compound	space group	case	theory	remark	result	expt.
ScBiRu2O6	R3	neutral Ru vacancy (site 1 of 2), 30-atom cell	BEEF-vdW	doubtful: the average over energy may be far from the value at the Fermi level itself, and can even change the other way	density of states within about 0.4 eV of the Fermi level 0.679 states/eV per atom	-
Ti4InC2P	P-6m2	Sc substituting for Ti (site 2 of 2), 1 in 16	r2SCAN	-	lattice constant a 3.172 Å; lattice constant c 12.86 Å; mean distance from the doped site to its 3 nearest neighbours 2.247 Å; change in volume per atom 1.295 %	-
(110) CoPt4 surface	I4/m	12.9 Å thick film	r2SCAN	-	work function 5.22 eV	-
In5S7	C2/m	-	r²SCAN+SOC	-	density of states within about 0.4 eV of the Fermi level 0.144 states/eV per atom	-
platinum (Pt)	-	-	OFR2	-	volume 15.1 Å³ per atom	volume = 15.09 Å³/atom (diffraction)
alpha-iron(II) molybdate	-	-	PBEsol+DMFT	-	largest lasting moment of a d shell in the paramagnet 3.784 μB; largest instantaneous moment of a d shell 3.826 μB	-
HfZrCSi	-	(110) film, about 12 Å thick (on the ordered crystal's own axes), with Al for the outermost Si	HSE06	-	computed band gap 0.00 eV	-
(100) Ti2MoAl3 surface	Cmmm	8.1 Å thick film	HSE12	-	density of states within about 0.2 eV of the Fermi level 0.267 states/eV per atom	-
TiSiC2	P-4m2	-	PBEsol	-	elastic constant C33 307.0 GPa; elastic constant C44 63.59 GPa; Poisson's ratio (Hill average) 0.333; longitudinal speed of sound in a polycrystal 8.975 km/s; transverse speed of sound in a polycrystal 4.490 km/s; elastic Debye temperature 662.5 K	-
(110) B2NP surface	Pmc21	12.5 Å thick film	r2SCAN	-	ionization energy 5.32 eV	-
(100) Ag5F4Br surface	I4/m	7.8 Å thick film	HSE06	doubtful: the cells may differ in a second way, such as a distortion that only some of them made, so their differences needn't come from the stated change	electron affinity 4.24 eV	-
(100) InAl2As3 surface	Pmn21	8.2 Å thick film	HSE06	-	computed band gap 1.86 eV	-
Rb4MnBr6	R-3c	neutral Br vacancy, 44-atom cell	HSE06	-	computed widest gap near the Fermi level 3.319 eV; computed gap between filled and empty levels 0.619 eV; net spin moment of the cell 19 μB; largest spin moment on one atom 4.690 μB	-
ZrInAl2	I-4m2	-	r2SCAN	-	lattice constant a 4.034 Å; lattice constant c 9.328 Å	-
LiAg3Br4	I-42m	Pb atom occupying a Li lattice site (Pb_Li), 1 out of 4	PET-OMat-S+D3(BJ) (machine-learned potential)	-	substitution energy 2.57 eV	-
(100) V5Pd surface	C2/m	13.3 Å thick film	r²SCAN+D3(BJ)	-	density of states within about 0.2 eV of the Fermi level 0.927 states/eV per atom	-